Computed values

HSE06 predicts that MnSrSb2 (P4/nmm) (ε_biax = +1.5% in the (001) plane, all other strains zero) has a largest on-site spin moment of 4.473 μB. In the lab, unstrained MnSrSb2 (orthorhombic Pnma) shows an ordered moment of 3.8 μB (for Mn, neutron diffraction).
HSE06 gives AgCr4MnSe8 (F-43m) (-2.4% biaxial strain in the (001) plane, other dimensions held) a largest on-site spin moment of 4.308 μB.
TPSSh predicts that Tl2MnSnTe4 (I-42m) has a largest on-site spin moment of 4.411 μB.
SCAN+rVV10 predicts that Sn2FeMn3F12 (C2) has a largest on-site spin moment of 4.602 μB.
r²SCAN+rVV10 predicts that FeS6F2 (P-1) (in the ferromagnetic phase) has a largest on-site spin moment of 3.623 μB.
PBEsol gives IrBa3O6 (C2/m) ((010) plane strained biaxially by -1.2%) a largest on-site spin moment of 1.504 μB, an elastic strain energy of 2.600 meV per atom and an average of the two in-plane principal stresses (tension taken as positive) of -1.974 GPa.
HSE12 gives NpH3 (P-3m1) ((0001) plane strained biaxially by +3.6%) (remark: doubtful: the result may have an error that comes from the set-up or the analysis) a largest on-site spin moment of 2.917 μB.
LDA gives MnI3 (P63/mcm) (spins up-up-down-down) a largest on-site spin moment of 3.628 μB and a relative total energy (ferromagnetic start = 0) of 18.26 meV per Mn atom.
HSE06 predicts that SmRbO2 (R-3m) (+1.5% axial strain in the [0001] direction) has a largest on-site spin moment of 5.004 μB.
HSE06 gives CrCdTlBr6 (P312) a largest on-site spin moment of 3.029 μB.
LDA+U predicts that ordered CrSeCl0.5I0.5 (Pmm2) ((001) plane strained biaxially by +1%) has a largest on-site spin moment of 3.102 μB.
HSE06 gives GaNiF5 (Immm) (in the unit cell of ZnGaF5) a largest on-site spin moment of 1.833 μB.
LDA gives VCaO2 (C2/m) a largest on-site spin moment of 1.775 μB.
r2SCAN gives HgMnF2 (C2/m) ((001) plane strained biaxially by +3%) a largest on-site spin moment of 4.616 μB.
r2SCAN predicts that MnMgRb2F6 (P4/mmm) (remark: not the ground state) has a largest on-site spin moment of 4.618 μB.
r2SCAN predicts that Cr2MnSiSe6 (R3) ((0001) plane strained biaxially by -1%) has a largest on-site spin moment of 4.388 μB, an elastic strain energy of 1.854 meV per atom and an average of the two in-plane principal stresses (tension taken as positive) of -1.461 GPa.
HSE06 predicts that MnTiF6 (Fm-3m) has a largest on-site spin moment of 4.641 μB.
PBEsol predicts that Zn6Fe (Fm-3m) ((111) plane strained biaxially by +1%) (remark: doubtful) has a largest on-site spin moment of 1.278 μB.
LDA gives MnS (P42/mnm) (in the unit cell of CdS) a largest on-site spin moment of 4.274 μB. As measured, unstrained MnS (α, Fm-3m) has an ordered moment of 5 μB (for Mn, 4.2 K).
HSE06 predicts that a sheet of VI3 (remark: doubtful: the cells may be in different spin or electronic states, so their differences needn't come from the stated change) has a largest on-site spin moment of 2.191 μB.
r2SCAN gives C6H18Cr2N12 (R-3) a largest on-site spin moment of 2.699 μB.
HSE12s predicts that SiMnSe4 (C2/m) has a largest on-site spin moment of 4.005 μB.
HSE06 predicts that VSnO4 (I41md) (spins parallel) has a largest on-site spin moment of 1.012 μB.
LDA gives CrB2 (Cmmm) (up-down-up-down spin configuration) a largest on-site spin moment of 0.978 μB. Measurements on CrB2 (hexagonal C32 (AlB2-type), P6/mmm) find an ordered moment of 0.5 μB (single crystal, for Cr, neutron scattering).
PBEsol gives MoSbF6 (P-3) (remark: not the ground state) a largest on-site spin moment of 2.481 μB.
HSE06 predicts that Ce2HfN2S2 (I4/mmm) has a largest on-site spin moment of 0.977 μB.
OFR2 gives MnCaF6 (P312) a largest on-site spin moment of 2.682 μB and an E − E(R-3) of 4.92 meV per atom.
rev-vdW-DF2 predicts that CoInI3 (C2/m) (in the unit cell of InMnI3) has a largest on-site spin moment of 2.236 μB.
PBEsol gives ordered K0.5Rb0.5UO3 (Fm-3m) (ε = +3% along [111], all other strain components zero) a largest on-site spin moment of 1.060 μB, a median energy of optical excitations of 6.234 eV, an elastic strain energy of 8.495 meV per atom and a σ (uniaxial, tension positive) of 5.992 GPa.
r2SCAN gives WCoY2O6 (R-3) ((0001)-layered antiferromagnetic order) a largest on-site spin moment of 2.092 μB and an energy relative to the ferromagnetically initialized state of 1.53 meV per Co atom.
WC predicts that cubic perovskite MnTlF3 (+2% axial strain in the [001] direction) has a largest on-site spin moment of 4.311 μB. In the lab, unstrained MnTlF3 (cubic perovskite, Pm-3m) shows an ordered moment of 4.9 μB (for Mn, 4.2 K, neutron diffraction).
HSE06 gives CrRb2Cl2Br2 (I4/mmm) (in the ferromagnetic phase) a largest on-site spin moment of 3.702 μB.